Simulation summary

| Crystal | Symmetry | Case | observed | Theory | Remark | Result |
|---|---|---|---|---|---|---|
| osbornite (TiN) | - | uniaxial strain ε = +1% along [001] | - | DFT-LDA | - | DOS within ~0.2 eV of EF 0.400 states/eV per atom; mean carrier speed at the Fermi energy 7.306 10⁵ m/s; total energy per atom referenced to zero strain 1.593 meV per atom; uniaxial stress (+ tensile, − compressive) 5.736 GPa |
| AuAg12In3 intermetallic | Pmmm | uniaxial strain ε = -0.8% along [010] | - | GGA-PBEsol | - | DOS within ~0.4 eV of EF 0.294 states/eV per atom; total energy per atom referenced to zero strain 0.341 meV per atom; uniaxial stress (+ tensile, − compressive) -0.821 GPa |
| Pd2Ni6GeSi7 | Pm | uniaxial strain ε = -2.25% along [010] | - | MS2 | - | DOS within ~0.4 eV of EF 0.283 states/eV per atom |
| rubidium potassium lead iodide (RbKPb2I6) | P4/mmm | - | - | GGA-PBEsol | without LO-TO splitting | highest optical phonon frequency at Γ 121 1/cm |
| wurtzite GaSb | - | -0.5% (0001) biaxial strain | - | PET-OMAD-S+D3(BJ) (machine-learned potential) | - | volume 27 Å³/atom |
| MnFe2 intermetallic | Fmmm | - | - | GGA-PBE | - | DOS within ~0.2 eV of EF 1.163 states/eV per atom; mean carrier speed at the Fermi energy 2.976 10⁵ m/s; spin polarization near the Fermi level 48.41 %; max. atomic spin moment ms 2.146 μ_B |
| NbSiC2 | P3m1 | - | - | r²SCAN | - | volume 12 Å³/atom |
| zirconium titanium tin sulfide (ZrTi2SnS8) | - | isolated sheet, +1% in-plane biaxial strain | - | MS2 | - | conduction band minimum below the vacuum level 5.8 eV |
| In2SbAs | Ima2 | - | - | GGA-PBE | doubtful: it includes the strain energy of another functional's geometry | ΔE vs. P-4m2 order 1.561 meV per atom |
| TaMoCN | P3m1 | - | - | WC | - | DOS within ~0.4 eV of EF 0.316 states/eV per atom |
| Cs2Au2Br3Cl3 | Fmm2 | - | - | SCAN | - | computed lowest direct bandgap 0.922 eV |
| CsReN2F2 | C2/c | uniaxial strain ε = -2% along [100] | - | PET-OMat-S+D3(BJ) (machine-learned potential) | doubtful: it relaxed to a cell whose proportions differ from the given one's by over 8% | volume 19 Å³/atom |
| TiNbGe2Si2 | F222 | - | - | PW91 | - | volume 15 Å³/atom |
| cubic Laves phase LaAl2 | Fd-3m | - | formation enthalpy -150.62 kJ/mol (298 K) | r²SCAN | - | formation energy per atom -0.5 eV atom⁻¹ |
| cobalt nickel silicide (Co3NiSi8) | C2/m | +1% equibiaxial strain in (001), other strain components zero | - | GGA-PBEsol | - | mean nearest-neighbor separation 2.308 Å; minimum first-shell distance around Si 2.298 Å; longest Si–X distance (X = first-shell neighbor) 2.348 Å |
| Ti2ZnSn intermetallic | Pmmm | under 4.5 GPa | - | GGA-PBEsol | without LO-TO splitting | highest optical phonon frequency at Γ 283 1/cm |
| CrZrCN | P4/mmm | - | - | GGA-PBEsol | - | net spin moment 0.5 μB per atom |
| 4H-SiC | - | -3.6% (0001) biaxial strain | unstrained SiC (4H, P63mc): hole mass 1 m_e (300 K) | GGA-PBEsol | - | reciprocal of the direction-averaged inverse hole effective mass 0.752 m_0; total energy per atom referenced to zero strain 52.54 meV per atom; ⟨σ∥⟩ (tension positive) -24.42 GPa |
| InAu3 intermetallic | Fm-3m | - | - | DFT-LDA | doubtful: it includes the strain energy of another functional's geometry | formation energy per atom -0.1 eV atom⁻¹ |
| YLuTa2O8 | C2 | - | - | GGA-PBE | - | volume 12 Å³/atom |
| lead hafnium titanium oxide (Pb3HfTi2O9) | Pmm2 | - | - | GGA-PBEsol | - | formation energy per atom -2.5 eV atom⁻¹ |
| bcc Fe | Im-3m | - | volume 11.77 Å³/atom (300 K, diffraction) | MACE-MPA-0 (machine-learned potential) | - | volume 12 Å³/atom |
| Sr2ZrTiO6 | P4/mcc | - | - | LAK | doubtful | me* 0.90 m_0 |
| lanthanum yttrium aluminum oxide (LaYAl2O6) | I-42m | uniaxial strain ε = -3% along [001] | - | GGA-PBEsol | - | total energy per atom referenced to zero strain 9.688 meV per atom; uniaxial stress (+ tensile, − compressive) -10.06 GPa |
| gamma-Zn3P2O8 | P21/c | uniaxial strain ε = +2% along [010] | unstrained Zn3P2O8 (C2/c): volume 12.80 Å³/atom (diffraction) | PET-OMAD-S (machine-learned potential) | - | volume 12 Å³/atom |
| TaNb2VO10 | Pm | at 12 GPa | - | DFT-LDA | - | computed lowest direct bandgap 1.889 eV |
| Ag3Cu2NiSn2 intermetallic | Amm2 | -2.25% equibiaxial strain in (010), other strain components zero | - | PET-OMat-S (machine-learned potential) | - | total energy per atom referenced to zero strain 11.74 meV per atom; ⟨σ∥⟩ (tension positive) -5.349 GPa |
| Ag3NbS4 | P-43m | - | - | GGA-PBEsol | - | volume 26 Å³/atom |
| AuCuSn8 intermetallic | C222 | - | - | PBEsol+SOC | doubtful | DOS within ~0.2 eV of EF 0.453 states/eV per atom |
| AlBN2 | P-6m2 | - | - | PBE+D3(BJ) | - | volume 13 Å³/atom |
| SbInSeTe2 | - | isolated sheet | - | r2SCAN+D3(BJ) | - | computed lowest direct bandgap 0.943 eV |
| AlB3N4 | Pmm2 | under 2 GPa | - | PET-MAD-S 1.6+D3(BJ) (machine-learned potential) | - | volume 10 Å³/atom |